Computed values

According to PW91, YPb₂TaO₆ (Amm2) (uniaxial strain ∥ [010]: +3%) has an atomic volume of 16.3 Å^3/atom.

At the PET-OMAD-S+D3(BJ) (machine-learned potential) level, GaAlB₂N₄ (Cm) (biaxially strained by +1.2% in the (001) plane) shows an atomic volume of 8.3 Å^3/atom.

According to r²SCAN, Fe₇Ir (P-6m2) (at 4 GPa) has an atomic volume of 10.4 Å^3/atom.

At the r²SCAN level, BaTeF₆ (Fdd2) (uniaxial strain ∥ [010]: +1%) shows an atomic volume of 16.0 Å^3/atom. Measurements on unstrained BaTeF6 (Fdd2) find a volume of 16.11 Å³/atom (diffraction).